Computed values

At the WC level, Mn₂CoPt in P4/mmm (in the unit cell of Mn₂CoNi) shows a near-Fermi-level density of states (DOS, window half-width ≈ 0.2 eV) of 0.710 states/eV per atom, an average electron speed at the Fermi level of 3.236 10⁵ m/s, a spin polarization P close to the Fermi level of 37.97 % and a largest on-site spin moment of 3.188 Bohr magnetons.

At the PBE+U level, NaV₆O₁₅ in Cm shows a mean atomic volume of 12.7 Å^3/atom.

According to MACE-MPA-0 (machine-learned potential), Pt₂PdNiSi₄ in Pm (+2.4% equibiaxial strain in (100)) has a mean atomic volume of 14.8 Å^3/atom.

According to PBE, ZrSi₆C₇ in R3m has a mh* (harmonic average over directions) of 0.925 mₑ.

At the PW91 level, RuNi₃GeSi₃ in Pm shows a near-Fermi-level density of states (DOS, window half-width ≈ 0.2 eV) of 0.240 states/eV per atom.

When unstrained MnCl2 (R-3m) is measured, the highest zone-centre phonon is 234.5 cm⁻¹ (298 K, A1g mode, Raman). At the LDA level, MnCl₂ in R3̄m (in the unit cell of CoCl₂) (remark: without LO-TO splitting) shows a highest-frequency Γ mode without LO–TO splitting of 311 1/cm.

According to PBEsol, Ba3Pb3Nb4S16 in C2/m has a ⟨d⟩ from the Nb site to its 4 NNs of 2.260 Å.

According to PBE, Pb2ZrTiO6 in P4mm has a cell parameter a of 5.660 Å, a c-axis length of 4.472 Å, a mass density of 7.528 g/cm3, an average nearest-neighbour interatomic distance of 2.042 Å, a shortest O nearest-neighbour distance of 1.742 Å and a maximum first-shell O–neighbour separation r_max of 2.106 Å.

At the PBE level, Fe₂CoPd in P4mm (in the unit cell of Fe₂CoNi) shows a magnetization M of 1.87 μ_B/atom.

At the LDA level, BiAl₃O₆ in R3 shows a theoretical band gap Eg of 2.66 eV.

In the lab, In2O3 (cubic bixbyite, Ia-3) shows an optical gap of 3.75 eV. According to HSE06@PBE, In₂O₃ in Pnma has a theoretical minimum direct band gap of 1.537 eV.

According to PET-OMat-S (machine-learned potential), Mg2Pb in Fm-3m (+0.75% biaxial strain in the (001) plane) (remark: without LO-TO splitting) has a highest-frequency Γ mode without LO–TO splitting of 196 1/cm.

According to PET-MAD-S 1.6 (machine-learned potential), Sr2ZrCAs4 in C2/m has a Hill-averaged shear modulus GH of 28.47 GPa and a Young's modulus E in the Hill approximation of 73.28 GPa.

At the HSE06 level, PbZrO₃ in P4mm (in the unit cell of PbTiO₃) shows a theoretical minimum direct band gap of 3.537 eV.

Experimentally, unstrained CdS (P63mc) has a volume of 25.12 Å³/atom (diffraction). According to Stillinger-Weber (force field), wurtzite CdS in P63mc (-0.8% biaxial strain in the (0001) plane) has a mean atomic volume of 24.5 Å^3/atom.

According to PBE, MgCuZn in Imma has a theoretical band gap Eg of 0.00 eV.

According to HSE06, LaTaO4 in Cmmm has a theoretical band gap Eg of 3.55 eV.

At the HSE06@PBE level, a sheet of AgP2BiSe6 shows a theoretical minimum direct band gap of 2.509 eV.

At the PBE+U level, Na₂MnO₂F in C2/m shows a largest on-site spin moment of 3.860 Bohr magnetons.

According to PET-OMAD-S (machine-learned potential), InGa₂As₃ in I4̄m2 (-1.2% equibiaxial strain in (001)) has a strain energy per atom of 1.922 meV atom⁻¹ and a mean in-plane stress σ∥ (positive = tensile) of -1.046 GPa.

According to PBE, AuCuSnBi in P3m1 has a near-Fermi-level density of states (DOS, window half-width ≈ 0.2 eV) of 0.434 states/eV per atom.

At the rev-vdW-DF2 level, NaMg₂As₂ in R3̄m shows a near-Fermi-level density of states (DOS, window half-width ≈ 0.2 eV) of 0.326 states/eV per atom, a direction-averaged ωp of 3.234 eV, an in-plane Drude plasma frequency of 1.696 eV, a Drude plasma frequency for light polarized along c of 5.062 eV, an orientationally averaged ρλ figure of merit of 27.51 10⁻¹⁶ Ω m² and an ab-plane ρ × λ of 67.87 10⁻¹⁶ Ω m².

According to r²SCAN, WRu₂ in P3̄m1 (remark: without LO-TO splitting) has a highest-frequency Γ mode without LO–TO splitting of 219 1/cm.

As measured, unstrained TiO2 (tetragonal) has a band gap of 3.05 eV. At the LDA level, TiO₂ in P3₁21 ([0001] axis strained uniaxially by +1%) shows a theoretical band gap Eg of 3.21 eV.